Simulation summary

ZrVSb in I4/mmm, tetragonal / PET-OMat-S (machine-learned potential) (remark: without LO-TO splitting) / highest-frequency Γ mode without LO–TO splitting: 284 cm-1
CaCl2-type GeO2 in Pnnm, at 4.5 GPa / DFT-PBEsol (remark: without LO-TO splitting) / highest-frequency Γ mode without LO–TO splitting: 841 cm-1; vs measured: GeO2 (rutile-type, P42/mnm) at ambient pressure: highest zone-centre phonon 873 cm⁻¹ (300 K, micro-Raman spectroscopy)
Zn3HgW2O8 in P1, triclinic, +1.2% uniaxial strain along [001] / DFT-r2SCAN (remark: without LO-TO splitting) / highest-frequency Γ mode without LO–TO splitting: 904 cm-1
CdSnSSe in R-3m, rhombohedral / PET-MAD-S 1.6 (machine-learned potential) (remark: without LO-TO splitting) / highest-frequency Γ mode without LO–TO splitting: 237 cm-1